Compound & Symmetry & Case & Theory & Remark & Result & observed \\
\hline
C$_6$NH$_6$Br$_3$ & No. 11 & (001)-plane biaxial strain: -3% & rev-vdW-DF2 & - & V/N 13.5 Å³/atom & unstrained C6NH6Br3 (P21/m): volume 14.00 Å³/atom (133 K, diffraction) \\
BaHSI & No. 186 & - & LDA & - & V/N 30.8 Å³/atom & - \\
Re$_2$Ir$_3$Zn & No. 123 & - & MACE-MPA-0 (machine-learned potential) & - & second-order elastic constant C$_{44}$ 151.8 GPa; ν$_{VRH}$ 0.265; longitudinal sound velocity v$_l$ (polycrystalline) 5.018 km/s; v$_t$ (polycrystal) 2.838 km/s; elastic Debye temperature θ$_D$ 385.3 K & - \\
NiS$_2$ & No. 58 & - & r²SCAN & - & unit cell dimension a 4.575 Å; b-axis length 5.571 Å; c 3.506 Å; crystallographic density D$_x$ 4.564 g cm⁻³; mean NN distance 2.150 Å & NiS2 (vaesite, pyrite type, Pa-3): density 4.45 g/cm³ (X-ray density from cell) \\
TeBr & No. 12 & - & r²SCAN+D3(BJ) & - & V/N 33.2 Å³/atom & - \\
Sn2Te2Se & Cmc21 & - & HSE06 & - & DOS near E$_F$ (about ±0.2 eV) 0.400 states/eV per atom & - \\
ordered NaBr$_{0.5}$I$_{0.5}$ & No. 166 & - & PBEsol & - & V/N 29.2 Å³/atom & - \\
TcCuF$_6$ & No. 148 & at the lattice parameters of TcAgF$_6$ & r²SCAN & - & mean NN distance 1.944 Å; mean Cu-site bond distance (CN = 6) 2.121 Å & - \\
Pt$_3$S$_4$ & No. 166 & pressure: 1 GPa & BLYP & - & DOS near E$_F$ (about ±0.2 eV) 0.309 states/eV per atom & - \\
LaCoRhPt$_3$ & No. 74 & - & r²SCAN & not the ground state; doubtful: two programs disagree under PBEsol & net magnetization 0.46 μ_B/atom & - \\
CO$_2$ & No. 62 & pressure: 2 GPa & rVV10 & without LO-TO splitting & highest optical phonon frequency at Γ 2330 cm-1 & CO2 (alpha-CO2 (cubic), Pa-3): highest zone-centre phonon 2344 cm⁻¹ (film, 65 K, infrared transmission spectroscopy) \\
NbAs & No. 62 & - & r²SCAN & - & V/N 18.1 Å³/atom & NbAs (I41md): volume 17.39 Å³/atom (diffraction) \\
MnC18N5H16O4 & P-1 & +3% uniaxial strain along [001] & HSE06 & - & maximum site-projected spin moment 3.438 Bohr magnetons & - \\
Au$_5$Cu$_3$ & No. 123 & - & HSE06 & - & lowest optical phonon frequency at Γ (imaginary shown as negative) 33.85 cm-1 & - \\
Sc$_2$InGaN$_4$ & No. 6 & - & r²SCAN & - & energy difference ΔE with respect to the Amm2 ordered configuration -14.43 meV atom⁻¹ & - \\
LiTaPtZn & No. 216 & - & r²SCAN & - & E$_{form}$ -0.49 eV per atom & - \\
V$_4$FeIr$_5$ & No. 123 & - & MACE-MPA-0 (machine-learned potential) & - & V/N 13.8 Å³/atom & - \\
CuLaOTe & No. 129 & - & LDA & - & calculated E$_g$ 1.13 eV & band gap 2.4 eV (powder, optical measurement) \\
Ti$_3$Al & No. 194 & (11-20) plane strained biaxially by +1%, remaining dimensions unchanged & r²SCAN & - & mean NN distance 2.823 Å; shortest Ti–X distance (X in the first shell) 2.815 Å; longest Ti–X distance (X = first-shell neighbor) 2.970 Å & - \\
oxide argyrodite Li$_6$PO$_5$Br & - & - & vdW-DF & - & calculated smallest valence-to-conduction band gap at the same k-point 5.084 eV & - \\
CrRu8 & I4/mmm & - & MACE-MPA-0 (machine-learned potential) & without LO-TO splitting & highest optical phonon frequency at Γ 200 cm-1 & - \\
Cs2PF6 & Fm-3m & - & r²SCAN & doubtful: the average over energy may be far from the value at the Fermi level itself, and can even change the other way & DOS near E$_F$ (about ±0.2 eV) 0.468 states/eV per atom & - \\
Rb$_2$MgZn$_2$S$_4$ & No. 12 & - & SevenNet-0 (machine-learned potential) & without LO-TO splitting & highest optical phonon frequency at Γ 276 cm-1 & - \\
Cr$_2$Se$_2$ClI & No. 25 & (001) plane strained biaxially by +3%, remaining dimensions unchanged & PBEsol+DMFT & - & max. long-lived d moment (PM state) 3.314 Bohr magnetons; maximum short-time (τ = 0) d-shell moment 3.509 Bohr magnetons & - \\